Simulation summary

According to PET-OMat-S (machine-learned potential), MnFeNi$_6$ (P4/mmm, No. 123) (under biaxial strain of -2.4% in the (001) plane) has a volume per atom of 10.9 Å^3/atom.

According to AM05, PbNbO$_3$ (Pm$\bar{3}$m, No. 221) has a N(E) within ~0.2 eV of E$_F$ of 0.399 states/eV per atom.

According to SevenNet-0+D3(BJ) (machine-learned potential), ZrSiN$_2$O (Cc, No. 9) has a bulk modulus B$_0$ of 116 GPa.

According to DFT (LDA), ordered BaZr$_{0.5}$Ti$_{0.5}$O$_3$ (Fm$\bar{3}$m, No. 225) (at 7.5 GPa) has a hole effective mass (harmonic mean over directions) of 1.139 m0.

At the DFT-PBEsol level, tetragonal LaNbO$_4$ (under biaxial strain of -1% in the (001) plane) (remark: doubtful: the k-points may have missed a band edge, or a crossing of bands) shows a m$_e$* of 2.56 m0.

According to PET-OMat-S (machine-learned potential), Nb$_3$MoN$_4$ (Pmm2, No. 25) ([010] axis strained uniaxially by +1.5%) has a volume per atom of 10.9 Å^3/atom.

According to DFT-PBEsol, ordered W$_{0.25}$Mo$_{0.75}$N (P$\bar{6}$m2, No. 187) ([0001] axis strained uniaxially by -1.5%) has a N(E) within ~0.2 eV of E$_F$ of 0.360 states/eV per atom, a strain energy per atom of 5.206 meV per atom and a uniaxial stress σ (positive in tension) of -10.97 GPa.

According to DFT-r2SCAN, fluorite-type NiSi$_2$ (+3% uniaxial deformation along [001], cell otherwise fixed) (remark: without LO-TO splitting) has a top zone-centre optical mode of 324 cm-1.

At the MACE-MPA-0 (machine-learned potential) level, ZrNbCSi (R3m, No. 160) shows a volume per atom of 15.3 Å^3/atom.

At the DFT-PBEsol level, InGa6AlN8 (Pm) (-0.5% biaxial strain in the (010) plane) shows a longest In–neighbour distance in the first coordination sphere of 2.132 angstrom and a strain perpendicular to the (010) plane of 0.344 %.

According to DFT-PBEsol, InAuCuSn (P3m1, No. 156) has a mass density of 10.25 g/cm3, an average nearest-neighbour interatomic distance of 2.663 angstrom, a lattice parameter along the a axis of 4.195 angstrom, a lattice parameter c of 5.249 angstrom and an average distance from the Cu site to its 8 nearest neighbors of 2.683 angstrom.

According to DFT-PBEsol, Mg2Hg4S3Te3 (P3m1) has a volume per atom of 29.0 Å^3/atom.

In experiments on GaP (zinc blende, F-43m), the highest zone-centre phonon is 367.3 cm⁻¹ (300 K, Raman scattering). At the rev-vdW-DF2 level, GaP (P63/mmc) (remark: without LO-TO splitting) shows a top zone-centre optical mode of 437 cm-1.

At the PET-OMAD-S (machine-learned potential) level, W3Al5 (Pmmm) shows a formation energy per atom of 0.05 eV atom⁻¹.

Experimentally, unstrained HgSe (F-43m) has a volume of 27.98 Å³/atom (diffraction). At the SevenNet-l3i5+D3(BJ) (machine-learned potential) level, cinnabar-type HgSe (P3$_2$21, No. 154) (under biaxial strain of -1% in the (0001) plane) shows a volume per atom of 25.9 Å^3/atom.

Experimentally, MgZnO2 (alloy, P63mc) has a band gap of 4.5 eV (film). At the DFT-r2SCAN level, MgZnO2 (P-4m2) (+0.75% biaxial strain in the (001) plane) shows a calculated minimum direct band gap of 2.520 eV.